Calculated properties

Formula & Space group & Case & Method & Result & experiment \\
\hline
ordered Zr1.5Hf1.5N4 & R-3m & - & PET-OMat-S (machine-learned potential) & second-order elastic constant C44 64.51 GPa; Voigt-Reuss-Hill Poisson ratio ν_VRH 0.338; isotropic aggregate V_P 6.052 km/s; speed of sound (shear waves, polycrystal) 2.993 km/s; Debye temperature from elastic constants 420.3 K & - \\
wurtzite GaAs & - & - & DFT-r2SCAN & calculated E_gap 0.7 eV & GaAs (phase not stated): band gap = 1.42 eV (298 K, direct, intrinsic) \\
yttrium scandium gallium nitride (YSc2Ga2N5) & Imm2 & +1.6% uniaxial deformation along [001] & DFT (LDA) & atomic volume 11 Å³ per atom & - \\
Ge1 Sb4 Sn1 Te8 & - & sheet, -0.8% in-plane uniaxial strain perpendicular to the shortest lattice vector & DFT-PBE & calculated E_gap 0.2 eV & - \\
La2 O2 Te1 & I4/mmm & (001) plane strained biaxially by +2% & DFT-PBE & strain energy E_s 8.127 meV/atom; ⟨σ_∥⟩ (tension positive) 2.895 GPa & - \\
zirconium tin selenide (ZrSnSe4) & - & sheet, +2.4% in-plane uniaxial strain perpendicular to the shortest lattice vector & DFT-PBEsol & calculated E_gap 0.0 eV & - \\
Ga2AlN3 & R3 & - & MS2 & calculated lowest direct band-gap energy E_dir 2.576 eV & Ga2AlN3 (alloy, P63mc): band gap = 4.09 eV (film, photoluminescence peak) \\
gallium scandium indium nitride (GaSc4InN6) & C2/m & - & DFT-PBEsol & hole effective mass m_h* harmonically averaged over directions 0.535 m0 & - \\